Calculated properties

- hexagonal Ni2In in P63/mmc: LDA average volume per atom 13.1 A^3/atom; vs experimental value: volume 12.97 Å³/atom (diffraction)
- Cr3TiO6 in R3, #146, -1% uniaxial deformation along [1-100]: MACE-MPA-0 (machine-learned potential) average volume per atom 10.6 A^3/atom